Calculated properties

Calculations on AgNb$_6$Ni (Pm-3) with GGA-PBEsol (remark: without LO-TO splitting) yield a top zone-centre optical mode of 258 1/cm. Calculations on Ir6CoSi7 (P4/mmm) with r²SCAN (remark: without LO-TO splitting) yield a top zone-centre optical mode of 455 1/cm. Calculations on CaNiSi$_2$ (P6$_3$/mmc) with HISS (remark: without LO-TO splitting) yield a top zone-centre optical mode of 350 1/cm. Calculations on Cu$_3$Fe$_7$Ni$_2$Pd$_2$ (P4mm) with SevenNet-0 (machine-learned potential) (remark: without LO-TO splitting) yield a top zone-centre optical mode of 305 1/cm. Calculations on In2GaAlSb4 (Amm2) (+1% biaxial strain in the (001) plane, other dimensions held) with MACE-MPA-0 (machine-learned potential) (remark: without LO-TO splitting) yield a top zone-centre optical mode of 272 1/cm. With MACE-MPA-0 (machine-learned potential), we obtain for TiRu2Ni (P4/mmm) (remark: without LO-TO splitting) a top zone-centre optical mode of 205 1/cm. Calculations on C14H10 (P21) (at 4 GPa) with r2SCAN+D3(BJ) (remark: without LO-TO splitting) yield a top zone-centre optical mode of 3261 1/cm. Experiment gives C14H10 (P21) at ambient pressure a highest zone-centre phonon of 3088 cm⁻¹ (295 K, Raman scattering). Calculations on C$_{10}$H$_{10}$Cl$_4$N$_2$Pt (C2/m) (at 3 GPa) with MACE-MPA-0+D3(BJ) (machine-learned potential) (remark: without LO-TO splitting) yield a top zone-centre optical mode of 3204 1/cm. With SevenNet-0 (machine-learned potential), we obtain for In$_2$Pt$_6$SbSn (P-6m2) (remark: without LO-TO splitting) a top zone-centre optical mode of 185 1/cm. With GGA-PBEsol, we obtain for BaZnIn6 (P4/mmm) (remark: without LO-TO splitting) a top zone-centre optical mode of 175 1/cm. With PET-OMAD-S+D3(BJ) (machine-learned potential), we obtain for C4H3Cl2NS (P21/c) (at 6 GPa) (remark: without LO-TO splitting) a top zone-centre optical mode of 3191 1/cm. With GGA-PBEsol, we obtain for TaO2 (I41/a) (remark: without LO-TO splitting) a top zone-centre optical mode of 769 1/cm. Calculations on BiNi$_3$ (I4/mmm) with HSE (remark: doubtful: it relaxed to a cell whose proportions differ from the given one's by over 8%; without LO-TO splitting) yield a top zone-centre optical mode of 228 1/cm. Calculations on B$_2$La$_2$N$_2$NiRh (P-4m2) with PET-OMat-S (machine-learned potential) (remark: without LO-TO splitting) yield a top zone-centre optical mode of 936 1/cm. With PET-OMAD-S (machine-learned potential), we obtain for Ag$_2$HgSSe$_3$Sn (Cm) (remark: without LO-TO splitting) a top zone-centre optical mode of 305 1/cm. With PET-OMAD-S (machine-learned potential), we obtain for BaO$_9$W$_7$ (P4/mmm) (remark: without LO-TO splitting) a top zone-centre optical mode of 585 1/cm. Calculations on C$_4$Pb$_7$Si (P3m1) with PET-MAD-S 1.6 (machine-learned potential) (remark: without LO-TO splitting) yield a top zone-centre optical mode of 1473 1/cm. With AM05, we obtain for CdHgSSe (P3m1) (-2.4% biaxial strain in the (0001) plane) (remark: without LO-TO splitting) a top zone-centre optical mode of 257 1/cm. Calculations on HfSnGe2O8 (C2/m) with GGA-PBEsol (remark: without LO-TO splitting) yield a top zone-centre optical mode of 792 1/cm. With MACE-MPA-0 (machine-learned potential), we obtain for Cu$_3$Rh$_5$ (Cmmm) (remark: without LO-TO splitting) a top zone-centre optical mode of 219 1/cm. With PET-OMat-S (machine-learned potential), we obtain for AlTa$_4$W$_5$ (P4/mmm) (remark: without LO-TO splitting) a top zone-centre optical mode of 334 1/cm. Calculations on BaO$_6$PW (P312) with GGA-PBEsol (remark: without LO-TO splitting) yield a top zone-centre optical mode of 789 1/cm. With PET-OMat-S (machine-learned potential), we obtain for GeNNb$_3$ (Cmcm) (remark: without LO-TO splitting) a top zone-centre optical mode of 596 1/cm. Calculations on CaCoP$_2$Rh$_4$ (Immm) with GGA-PBEsol (remark: without LO-TO splitting) yield a top zone-centre optical mode of 426 1/cm.